| Formula | Space group | Case | Functional | Remark | Calculated smallest direct gap [eV] | experiment |
|---|---|---|---|---|---|---|
| ScCu2GaO4 | P-3m1 | at 3 GPa | GW (G0W0 from PBE) | - | 2.998 | - |
| potassium lithium niobium oxide KLiNb2O6 | R3m | +1.6% (0001) biaxial strain | HSE06@PBE | - | 3.920 | - |
| PbSi2C3 | Imm2 | - | PBE | - | 0.803 | - |
| LiC | Immm | - | HSE06@PBE | - | 4.573 | - |
| strontium hafnium tin oxide Sr2HfSnO6 | I4/m | - | LDA | - | 4.132 | - |
| LaBrCl2 | Pm | uniaxial strain ε = -3% along [100] | PBE | - | 4.136 | - |
| lead tin titanium oxide Pb3Sn2TiO9 | Pm | -0.8% (001) biaxial strain | HSE03 | - | 3.270 | - |
| NaH2N | I-4 | 2 GPa | HSE06@PBE | - | 3.704 | - |
| rock-salt InN | Fm-3m | on the lattice of ScN | WC | - | 1.787 | unstrained InN (P63mc): band gap 0.7 eV (photoluminescence) |
| Mo2S3Te | P3m1 | uniaxial strain ε = +0.75% along [0001] | MS2 | - | 0.916 | - |
| Ge3Si | P-6m2 | +1% uniaxial strain along [0001] | GW (G0W0 from PBE) | doubtful: the step to a band edge, which was taken from another method's bands, may not hold here | 0.910 | - |
| SnGeSe2 | P21/m | - | GW (G0W0 from PBEsol) | - | 1.024 | - |
| Zn3Cs2N2Se | P6/mmm | - | HSE06@PBE | - | 1.017 | - |
| Ca2TiSiO6 | P4/mmm | - | HSE06 | - | 4.037 | - |
| barium lead zirconium oxide BaPbZr2O6 | Amm2 | +4.5% (001) biaxial strain | PBEsol | - | 3.319 | - |
| SnGe3Se4 | Pm | - | PBE | - | 0.809 | - |
| hafnium platinum sulfide HfPtS4 | P3m1 | using the HfSnS4 cell parameters | GW (G0W0 from PBE) | - | 2.361 | - |
| strontium titanium oxide SrTiO3 | P4mm | - | GW (G0W0 from LDA) | - | 3.877 | SrTiO3 (cubic perovskite, Pm-3m): smallest direct gap 3.77 eV (single crystal, 300 K, spectroscopic ellipsometry) |
| potassium zinc arsenide K4ZnAs2 | R-3m | - | HSE06@PBE | - | 1.456 | - |
| Zn2SSe | P-4m2 | - | r2SCAN | - | 2.042 | - |
| calcium fluoride CaF2 | Fm-3m | (001)-plane biaxial strain: +1%, cell clamped out of plane | HSE06@PBE | - | 9.310 | unstrained CaF2 (Fm-3m): smallest direct gap 12.1 eV (far-UV reflectance) |
| rubidium lanthanum lutetium sulfide Rb2LaLuS4 | C2/m | - | HSE06@PBE | - | 3.475 | - |
| InGaAlP3 | Cm | -0.8% biaxial strain in the (100) plane | rev-vdW-DF2 | - | 1.588 | - |
| HfSSe | - | sheet | PW91 | - | 0.583 | - |
| K2Ag2SeTe | P4mm | - | LDA | - | 0.394 | - |
| TiO2 | P42/nmc | - | r2SCAN | - | 2.924 | TiO2 (anatase, I41/amd): smallest direct gap 3.98 eV (experiment quoted from earlier work) |
| SnHfLaNaO6 | I-4 | [110] axis strained by +1.6%, remaining dimensions unchanged | PBE0@PBE | - | 6.745 | - |
| GeS2 | - | free-standing 2D crystal, biaxial in-plane strain ε = -0.8% | PBEsol | - | 1.699 | - |
| cubic TiBaO3 | Pm-3m | [110], [001] shear strain component = +0.75% | PBE+U | - | 2.152 | unstrained TiBaO3 (Pm-3m): band gap 3.41 eV (thermal gap from high-temperature equilibrium conductivity (above 600 C), conductivity minimum vs PO2) |
| yttrium indium aluminum nitride Y6InAlN8 | C2/m | - | LDA | - | 0.794 | - |
| wurtzite CdTe | - | 1.5 GPa | HSE06@PBE | - | 1.431 | CdTe (P63mc): band gap 1.47 eV (film, UV-Vis absorption) |
| SiSe2 | P6222 | - | HSEsol | - | 1.857 | - |